DFT results

Q: What does PBE+D3(BJ) give for KH2N (space group P42/ncm, #138)?
A: The volume per atom is 12.5 Å3/atom.
Experimentally, KH2N (P21/m) has a volume of 13.86 Å³/atom (diffraction).

Q: What does PBE+D3(BJ) give for TiPd4AlI2 (space group Imm2) (+1.2% biaxial strain in the (001) plane)?
A: The density of states N(E) averaged over approximately EF ± 0.2 eV is 0.689 states/eV per atom, the elastic strain energy is 1.240 meV per atom and the mean in-plane stress (negative in compression) is 0.947 GPa.

Q: What does GGA-PBEsol give for Li2FeO3 (space group Cmc21, #36) (-1% (100) biaxial strain) (remark: doubtful: the gap is so narrow that the bands may be inverted)?
A: The reciprocal of the direction-averaged inverse hole effective mass is 4.180 mₑ.

Q: What does optB88-vdW give for Sr2TiSnO6 (space group I4/m)?
A: The average electron effective mass is 0.55 mₑ.

Q: What does optB88-vdW give for PdHg2Zn (space group Pmm2, #25) (+3% (001) biaxial strain) (remark: doubtful)?
A: The elastic strain energy is 4.516 meV per atom.

Q: What does GFN1-xTB (tight binding) give for W7Mo (space group P-4m2, #115) (+2% uniaxial strain parallel to [110])?
A: The elastic strain energy is 3.169 meV per atom and the σ (uniaxial, tension positive) is 2.685 GPa.

Q: What does GFN1-xTB (tight binding) give for WMoS3Se (space group P3m1)?
A: The volume per atom is 17.7 Å3/atom.

Task: estimate the PET-OMat-S (machine-learned potential) result for YPtBi (space group F-43m, #216) (-3% (111) biaxial strain).
Answer: elastic strain energy 24.54 meV per atom and mean in-plane stress (negative in compression) -5.299 GPa

Task: estimate the GGA-PBE result for Fe2PtPdNi8 (space group P2/m, #10) (+3% (001) biaxial strain).
Answer: net magnetization 0.97 μB/atom

Q: What does revPBE+D3(BJ) give for a sheet of AgP2BiSe6?
A: The average electron effective mass is 0.21 mₑ.

Task: estimate the GGA-PBE result for CoAgAl (space group I4mm, #107) (+1.6% uniaxial strain parallel to [001]).
Answer: volume per atom 14.0 Å3/atom

Q: What does r2SCAN+rVV10 give for InBNP (space group P3m1, #156)?
A: The volume per atom is 14.8 Å3/atom.

Q: What does GGA-PBEsol give for a nanosheet of V3Se4S2?
A: The mean NN distance is 2.384 angstrom, the separation of the outermost nuclei along the surface normal is 3.205 angstrom, the a is 5.576 angstrom, the unit-cell edge length b is 9.662 angstrom and the mean distance between the vanadium site and the 6 closest atoms is 2.420 angstrom.

Q: What does DFT-LDA give for Au (space group Fm-3m)?
A: The volume per atom is 16.8 Å3/atom.
As measured, it has a volume of 16.96 Å³/atom (diffraction).

Task: estimate the r²SCAN result for Sb3Te4 (space group P63/m).
Answer: formation energy 0.06 eV/atom

Q: What does PET-OMAD-S (machine-learned potential) give for MgZn3O4 (space group P3m1) (+3% uniaxial strain along [0001])?
A: The elastic strain energy is 4.652 meV per atom and the σ (uniaxial, tension positive) is 4.234 GPa.

Task: estimate the rev-vdW-DF2 result for Ba2ZrTiS6 (space group P-3m1, #164).
Answer: formation energy -1.96 eV/atom

Task: estimate the GGA-PBEsol result for NaMoO3 (space group R-3c, #167) (R-3c symmetry prior to optimization).
Answer: volume per atom 11.4 Å3/atom

Q: What does PET-OMat-S (machine-learned potential) give for SnGe2Se3 (space group C2/m, #12) (under 1.5 GPa)?
A: The volume per atom is 23.7 Å3/atom.

Q: What does GGA-PBEsol give for MoAg (space group Cmmm) (-1.2% uniaxial strain along [100])?
A: The longest Ag–neighbour distance in the first coordination sphere is 3.369 angstrom and the mean strain normal to the load axis is 0.634 %.

Task: estimate the GGA-PBEsol result for magnesiochromite (MgCr2O4) (-0.8% uniaxial strain parallel to [111]) (remark: not the ground state).
Answer: computed band gap Eg 0.74 eV
As measured, MgCr2O4 (Fd-3m) has a band gap of 3.1 eV (nanostructure).

Q: What does r²SCAN give for Ba2SnTiO6 (space group P4mm) (+1.5% shear strain between [001] and [100])?
A: The mean NN distance is 2.139 angstrom, the minimum first-shell coordination distance d_min of Ti is 1.827 angstrom and the longest Ti–neighbour distance in the first coordination sphere is 1.985 angstrom.

Task: estimate the GGA-PBEsol result for FeNiCdPb (space group P4mm, #99).
Answer: net magnetization 0.65 μB/atom

Q: What does MACE-MPA-0 (machine-learned potential) give for Ga2AsBi (space group P-4m2, #115)?
A: The formation energy is -0.13 eV/atom.